La3Ni8B4C2 [No. 69] was studied in PBE, where its largest on-site spin moment equals 0.000 μB.

Within PBEsol, LiCuPO4 [No. 148] (remark: not the ground state) is found to have a largest on-site spin moment of 0.527 μB.

Mg3Ni3MnO8 [No. 166] was studied in r2SCAN, where its largest on-site spin moment equals 2.930 μB.

MgNiFe4O8 [No. 160] ((0001) biaxial strain, ε = -0.8%) was studied in LDA+U (remark: not the ground state), where its largest on-site spin moment equals 4.193 μB.

Within PBE, Co4GeP8 [No. 88] is found to have a largest on-site spin moment of 0.000 μB.

magnesium ferrite [No. 141] was studied in r2SCAN, where its largest on-site spin moment equals 4.083 μB. In experiments on MgFe2O4 (spinel, Fd-3m), the ordered moment is 2.48 μB (for Fe, Fe3+ on octahedral B site, 14 mol% Mg on A sites, neutron diffraction).

Within MS2, cubic perovskite calcium ferrate(IV) (remark: doubtful: the k-mesh, or the interpolation on it, may be too coarse) is found to have a largest on-site spin moment of 2.880 μB. In the lab, CaFeO3 (Pnma) shows an ordered moment of 3.5 μB (for Fe, the larger of two Fe moments, in a spiral model, at 15 K, by neutron diffraction, on a powder).

Within HSE06, cubic perovskite potassium nickel trifluoride [No. 221] ((001) biaxial strain, ε = -1.5%) is found to have a largest on-site spin moment of 1.747 μB. In experiments on unstrained KNiF3 (perovskite, Pm-3m), the ordered moment is 2.2 μB (for Ni).

Within PW91, cubic europium titanate is found to have a largest on-site spin moment of 6.878 μB.

Within r2SCAN, TmAu [Pm-3m] (on the lattice of TmHg) is found to have a largest on-site spin moment of 1.457 μB.

Within HSE06, MnNiCl4 [Cmmm] is found to have a largest on-site spin moment of 4.528 μB.

LaFeTlO4 [No. 67] was studied in PBE+U, where its largest on-site spin moment equals 4.160 μB.

CaMn2PAs [No. 156] was studied in PBE, where its largest on-site spin moment equals 3.462 μB, its Hill-averaged shear modulus GH equals 36.18 GPa, its aggregate Young's modulus Y (VRH) equals 90.48 GPa, its elastic tensor component C11 equals 101.2 GPa, its elastic tensor component C12 equals 44.50 GPa and its elastic tensor component C13 equals 33.41 GPa.

Within r2SCAN, a sheet of CuF2 is found to have a largest on-site spin moment of 0.755 μB.

Within PBE+U, NaVFeF7 [No. 63] is found to have a largest on-site spin moment of 4.430 μB.

Within r²SCAN+rVV10, Re2Se4Cl5 [No. 1] is found to have a largest on-site spin moment of 0.936 μB.